r2SCAN run on monoclinic ordered Ga0.25Al0.75N (Cm), (001) plane strained biaxially by -1% finished: lattice constant a = 11.32 angstrom, b = 3.094 angstrom, c lattice constant = 5.425 angstrom, density = 4.083 g/cc, mean nearest-neighbour (NN) spacing = 1.885 angstrom, shortest Ga–X distance (X in the first shell) = 1.926 angstrom
r2SCAN run on hexagonal sodium silver fluoride (NaAgF2) (P6_3/mmc) finished: lattice constant a = 3.234 angstrom, c lattice constant = 11.66 angstrom, density = 5.310 g/cc, mean nearest-neighbour (NN) spacing = 2.321 angstrom
r2SCAN run on Y2ScInN4 (Pmm2), -2.4% uniaxial strain along [001] finished: lattice constant a = 3.368 angstrom, b = 4.830 angstrom, c lattice constant = 6.494 angstrom, density = 6.186 g/cc, mean nearest-neighbour (NN) spacing = 2.311 angstrom, shortest Y–X distance (X in the first shell) = 2.331 angstrom
r2SCAN run on antiperovskite SnSr3O finished: lattice constant a = 5.146 angstrom, density = 4.843 g/cc, mean nearest-neighbour (NN) spacing = 2.786 angstrom, mean separation ⟨d⟩ between strontium and its 2 closest neighbors = 2.573 angstrom [experimental value: a = 5.12 Å (perovskite type, X-ray diffraction), density = 4.78 g/cm³ (perovskite type)]
HSE06 run on open-framework Si (Si24), uniaxially strained by -0.8% along [010] finished: lattice constant a = 3.834 angstrom, b = 10.61 angstrom, c lattice constant = 12.71 angstrom, density = 2.165 g/cc, mean nearest-neighbour (NN) spacing = 2.331 angstrom, shortest Si–X distance (X in the first shell) = 2.323 angstrom [experimental value: Si (Cmcm): a = 3.818, b = 10.692, c = 12.637 Å (powder X-ray diffraction, on the paper's own axes); unstrained Si (Si24, Cmcm): density = 2.163 g/cm³]
r2SCAN run on orthorhombic palladium silver oxide (PdAgO2) (Pmmm), (001) plane strained biaxially by +2% finished: lattice constant a = 3.058 angstrom, b = 3.422 angstrom, c lattice constant = 5.319 angstrom, density = 7.348 g/cc, mean nearest-neighbour (NN) spacing = 2.056 angstrom, shortest Pd–X distance (X in the first shell) = 2.015 angstrom
r2SCAN run on orthorhombic Ti2AgAl3 intermetallic (Cmmm) finished: lattice constant a = 3.954 angstrom, b = 12.41 angstrom, c lattice constant = 3.922 angstrom, density = 4.910 g/cc, mean nearest-neighbour (NN) spacing = 2.785 angstrom, shortest Ag–X distance (X in the first shell) = 2.784 angstrom
r2SCAN run on orthorhombic Hf2NbRh6Zn3 intermetallic (Immm), uniaxially strained by -2.25% along [010] finished: lattice constant a = 4.433 angstrom, b = 6.055 angstrom, c lattice constant = 13.30 angstrom, density = 11.76 g/cc, mean nearest-neighbour (NN) spacing = 2.664 angstrom, shortest Rh–X distance (X in the first shell) = 2.647 angstrom
r2SCAN run on La2PtAl3 (R-3m) finished: lattice constant a = 5.673 angstrom, c lattice constant = 13.67 angstrom, density = 7.244 g/cc, mean nearest-neighbour (NN) spacing = 2.967 angstrom
PBEsol run on orthorhombic IrSbTe (Pmn2_1) finished: lattice constant a = 4.058 angstrom, b = 5.269 angstrom, c lattice constant = 6.398 angstrom, density = 10.72 g/cc, mean nearest-neighbour (NN) spacing = 2.620 angstrom, mean separation ⟨d⟩ between antimony and its 4 closest neighbors = 2.688 angstrom [experimental value: IrSbTe (pyrite type, P213): density = 11.2 g/cm³ (298 K, ordered, X-ray density)]
r2SCAN run on tetragonal beryllium copper aluminum telluride (Be2CuAlTe4) (I-42m), at 1.5 GPa finished: lattice constant a = 5.790 angstrom, c lattice constant = 11.65 angstrom, density = 5.266 g/cc, mean nearest-neighbour (NN) spacing = 2.485 angstrom, shortest Te–X distance (X in the first shell) = 2.457 angstrom, d_max from Te to its first coordination shell = 2.602 angstrom
r2SCAN run on Cu3Au2Sn (C2/m) finished: lattice constant a = 8.910 angstrom, c lattice constant = 6.420 angstrom, density = 12.50 g/cc, mean nearest-neighbour (NN) spacing = 2.626 angstrom, cell angle beta (conventional cell) = 109.7 °, shortest Au–X distance (X in the first shell) = 2.618 angstrom
r2SCAN run on HfZrO4 (Pc) finished: lattice constant a = 5.134 angstrom, b = 5.204 angstrom, c lattice constant = 5.312 angstrom, density = 7.916 g/cc, mean nearest-neighbour (NN) spacing = 2.081 angstrom, cell angle beta (conventional cell) = 99.43 °
r2SCAN run on Ba2Ag2AsSb (P-6m2) finished: lattice constant a = 4.755 angstrom, c lattice constant = 9.157 angstrom, density = 6.364 g/cc, mean nearest-neighbour (NN) spacing = 3.004 angstrom
r²SCAN+rVV10 run on hexagonal hafnium telluride (HfTe2) (P6_3mc) finished: lattice constant a = 3.971 angstrom, c lattice constant = 13.76 angstrom, density = 7.664 g/cc, mean nearest-neighbour (NN) spacing = 2.882 angstrom, shortest Hf–X distance (X in the first shell) = 2.880 angstrom, d_max from Hf to its first coordination shell = 2.886 angstrom
r2SCAN run on CaGaH5 (P21) finished: lattice constant a = 4.612 angstrom, b = 3.990 angstrom, c lattice constant = 8.042 angstrom, density = 2.577 g/cc, cell angle beta (conventional cell) = 90.03 °, d_max from H to its first coordination shell = 2.548 angstrom
r2SCAN run on monoclinic rubidium sodium indium iodide (Rb2NaInI4) (P2/m), (100) plane strained biaxially by -0.75% finished: lattice constant a = 8.727 angstrom, b = 4.948 angstrom, c lattice constant = 8.647 angstrom, density = 3.837 g/cc, mean nearest-neighbour (NN) spacing = 3.445 angstrom, shortest Rb–X distance (X in the first shell) = 3.601 angstrom
r2SCAN run on orthorhombic ordered Cs0.6Li0.4Br (Imm2) finished: lattice constant a = 4.398 angstrom, b = 25.32 angstrom, c lattice constant = 6.161 angstrom, density = 3.931 g/cc, mean nearest-neighbour (NN) spacing = 2.992 angstrom
r2SCAN run on 1T-PtTe2, (0001) plane strained biaxially by -0.8% finished: lattice constant a = 4.014 angstrom, density = 9.549 g/cc, mean nearest-neighbour (NN) spacing = 2.698 angstrom, shortest Pt–X distance (X in the first shell) = 2.698 angstrom, d_max from Pt to its first coordination shell = 2.698 angstrom, εzz (z normal to the (0001) plane) = 1.724 % [experimental value: unstrained PtTe2 (Cd(OH)2 type, P-3m1): a = 4.026, c = 5.221 Å (293 K, X-ray powder diffraction); unstrained PtTe2 (moncheite, P-3m1): density = 10.16 g/cm³]
r2SCAN run on half-Heusler BiPtSc finished: lattice constant a = 6.494 angstrom, density = 10.89 g/cc, mean nearest-neighbour (NN) spacing = 2.812 angstrom, mean separation ⟨d⟩ between bismuth and its 4 closest neighbors = 2.812 angstrom
r2SCAN run on rhombohedral ordered Mg0.25Zn0.75O (R-3m) finished: lattice constant a = 3.012 angstrom, c lattice constant = 29.47 angstrom, density = 6.121 g/cc, mean nearest-neighbour (NN) spacing = 2.122 angstrom, shortest Zn–X distance (X in the first shell) = 2.135 angstrom, d_max from Zn to its first coordination shell = 2.144 angstrom
r2SCAN run on orthorhombic TiNi5 intermetallic (Cmmm) finished: lattice constant a = 3.530 angstrom, b = 10.56 angstrom, c lattice constant = 3.562 angstrom, density = 8.534 g/cc, mean nearest-neighbour (NN) spacing = 2.472 angstrom
r2SCAN run on cubic NbMnRuIr intermetallic (F-43m), (111) plane strained biaxially by +0.5% finished: lattice constant a = 6.234 angstrom, density = 12.09 g/cc, mean nearest-neighbour (NN) spacing = 2.683 angstrom, shortest Ir–X distance (X in the first shell) = 2.685 angstrom, d_max from Ir to its first coordination shell = 2.705 angstrom, εzz (z normal to the (111) plane) = -0.356 %
r2SCAN run on TiAuIn2 (P4/mmm) finished: lattice constant a = 4.324 angstrom, c lattice constant = 4.093 angstrom, density = 10.29 g/cc, mean nearest-neighbour (NN) spacing = 2.977 angstrom, shortest Ti–X distance (X in the first shell) = 2.977 angstrom, d_max from Ti to its first coordination shell = 3.058 angstrom
r2SCAN run on double perovskite NbScBa2O6 finished: lattice constant a = 8.238 angstrom, density = 6.042 g/cc, mean nearest-neighbour (NN) spacing = 2.195 angstrom, mean separation ⟨d⟩ between barium and its 12 closest neighbors = 2.913 angstrom [experimental value: a = 8.234 Å (X-ray powder diffraction)]
r2SCAN run on orthorhombic ScAgGa intermetallic (Imm2) finished: lattice constant a = 4.450 angstrom, b = 6.489 angstrom, c lattice constant = 7.683 angstrom, density = 6.664 g/cc, mean nearest-neighbour (NN) spacing = 2.705 angstrom
r2SCAN run on orthorhombic SnHgAg2Se2Te2 (Fmm2) finished: lattice constant a = 8.757 angstrom, b = 8.999 angstrom, c lattice constant = 12.60 angstrom, density = 6.340 g/cc, mean nearest-neighbour (NN) spacing = 2.672 angstrom
r2SCAN run on cubic RhAsSe (P2_13), (111) plane strained biaxially by +1.5% finished: lattice constant a = 6.007 angstrom, density = 7.872 g/cc, mean nearest-neighbour (NN) spacing = 2.452 angstrom, shortest Se–X distance (X in the first shell) = 2.428 angstrom, d_max from Se to its first coordination shell = 2.554 angstrom, εzz (z normal to the (111) plane) = -1.113 % [experimental value: unstrained RhAsSe (pyrite-type derivative): density = 8.16 g/cm³ (298 K, X-ray density)]
r2SCAN run on trigonal ordered Ge0.25Si0.75 (P3m1), (0001) plane strained biaxially by -2.4% finished: lattice constant a = 3.773 angstrom, c lattice constant = 6.441 angstrom, density = 3.281 g/cc, mean nearest-neighbour (NN) spacing = 2.335 angstrom, shortest Ge–X distance (X in the first shell) = 2.345 angstrom, d_max from Ge to its first coordination shell = 2.403 angstrom
r2SCAN run on monoclinic Ga2MgS2Te2 (C2) finished: lattice constant a = 8.190 angstrom, b = 10.83 angstrom, c lattice constant = 5.791 angstrom, density = 4.201 g/cc, mean nearest-neighbour (NN) spacing = 2.419 angstrom, cell angle beta (conventional cell) = 132.0 °
r2SCAN run on tetragonal CoNiCu intermetallic (I4mm) finished: lattice constant a = 2.470 angstrom, c lattice constant = 10.72 angstrom, density = 9.197 g/cc, mean nearest-neighbour (NN) spacing = 2.448 angstrom
r2SCAN run on monoclinic Nb6C2ON3 (Cm), (001) plane strained biaxially by -2.4% finished: lattice constant a = 10.31 angstrom, b = 5.717 angstrom, c lattice constant = 5.252 angstrom, density = 7.791 g/cc, mean nearest-neighbour (NN) spacing = 2.075 angstrom, shortest C–X distance (X in the first shell) = 2.072 angstrom